chalcopyrite AgFeSe$_{2}$ (I$\bar{4}$2d, tetragonal) by r2SCAN meta-GGA => average volume per atom 24 A^3/atom
tetragonal PdSi$_{3}$P$_{4}$ (I$\bar{4}$2m, tetragonal) by r2SCAN meta-GGA => average volume per atom 18 A^3/atom
orthorhombic KSrLaTe$_{7}$ (Cmcm, orthorhombic) by rev-vdW-DF2 => average volume per atom 35 A^3/atom
orthorhombic Al$_{2}$Ge$_{2}$S$_{7}$ (Pmn2$_{1}$, orthorhombic) by r2SCAN meta-GGA => average volume per atom 26 A^3/atom
PbSn (Immm) by r²SCAN+rVV10 => average volume per atom 29 A^3/atom
orthorhombic silicon carbide (SiC) (Pbca, orthorhombic) by r2SCAN meta-GGA => average volume per atom 10 A^3/atom [expt.: SiC (R3m): volume = 10.33 Å³/atom (diffraction)]
orthorhombic ZrO(SeO$_{3}$) (P2$_{1}$2$_{1}$2$_{1}$, orthorhombic) by r²SCAN+D4 => average volume per atom 15 A^3/atom
orthorhombic palladium dioxide (PdO$_{2}$) (Pbcn, orthorhombic) by r²SCAN+rVV10 => average volume per atom 11 A^3/atom
Co2OsSi4 (I41/a) by r2SCAN meta-GGA => average volume per atom 13 A^3/atom
cubic Dy$_{12}$Pb$_{3}$SnB$_{4}$ (Im$\bar{3}$m, cubic) by r2SCAN meta-GGA => average volume per atom 25 A^3/atom
cubic Mg$_{6}$NiO$_{8}$ (Fm$\bar{3}$m, cubic) by r²SCAN+U => average volume per atom 10 A^3/atom
trigonal Li$_{2}$Ba$_{3}$ZrSi$_{2}$O$_{8}$(SO$_{4}$)$_{2}$ (P$\bar{3}$, trigonal) by r2SCAN meta-GGA => average volume per atom 15 A^3/atom
monoclinic Cr$_{2}$TiO$_{7}$ (C2, monoclinic) by r²SCAN+U => average volume per atom 14 A^3/atom
Zr4Mo3Re2Tc3 (P-6m2) by r2SCAN meta-GGA => average volume per atom 18 A^3/atom
KInSnP2 (R3m) by r2SCAN meta-GGA => average volume per atom 29 A^3/atom
hexagonal Hg$_{3}$Ge$_{18}$O$_{6}$N$_{20}$ (P$\bar{6}$, hexagonal) by r2SCAN meta-GGA => average volume per atom 14 A^3/atom